DFT results

zircon ScVO4, Y_V center, 1 of 6 replaced by GW (G0W0@PBE) -> calculated maximum gap around the Fermi energy 4.434 eV, calculated HOMO-LUMO gap 4.434 eV; vs experiment: undoped ScVO4 (I41/amd): optical gap 3.49 eV (77 K, lowest band of the luminescence excitation spectrum)
trigonal ordered Hf2BiSb0.5As0.5 in P-3m1, P_As center, 1 of 4 replaced by r²SCAN -> N(E) within ~0.4 eV of EF 0.312 states/eV per atom
Ti6WCo5 in Immm by PBEsol -> unit-cell parameter a 4.200 Å, unit-cell edge length b 5.966 Å, unit-cell edge length c 12.56 Å, density ρ 8.079 g/cc, average nearest-neighbour interatomic distance 2.537 Å, average distance d_avg from Ti to the 14 nearest atoms 2.744 Å
triclinic InSnSe3 in P-1 by PET-OMat-S (machine-learned potential) -> frequency of the lowest Γ-point optical mode (negative values denote imaginary frequencies) 43.19 cm⁻¹
MgCd2S3 in Cmc21, (100) surface, 18.4 Å film by HSEsol+SOC -> calculated smallest direct gap 2.973 eV
tetragonal LaNiAs2 in P4/nmm, (100) facet, thickness t = 5.9 Å by mBEEF -> N(E) within ~0.2 eV of EF 0.792 states/eV per atom
cubic Ni4AuS8 in F-43m, In_Au center, 1 of 4 replaced by r²SCAN+rVV10 -> ΔE_sub -0.80 eV
tetragonal Zr3SiO8 in I-42m, S_O center (4-fold site), 1 of 32 replaced by LDA (remark: doubtful: it includes the strain energy of another functional's geometry) -> ΔE_sub 4.82 eV
trigonal Mg3Ru3Ga2B in P31m, Hg_Ga center, 1 of 6 replaced by HSE06 -> N(E) within ~0.4 eV of EF 0.427 states/eV per atom
W2IrPt in P4/mmm, (110) surface, 3.9 Å film by r²SCAN+rVV10+SOC -> surface formation energy 3.42 J/m²
WP2 in Cmc21, Mg substituting for W, 1 in 12 by SevenNet-0 (machine-learned potential) -> ΔE_sub 0.48 eV
tetragonal Ga4NPAs2 in I-42m, (100) facet, thickness t = 13.3 Å by PBEsol -> surface formation energy 1.17 J/m²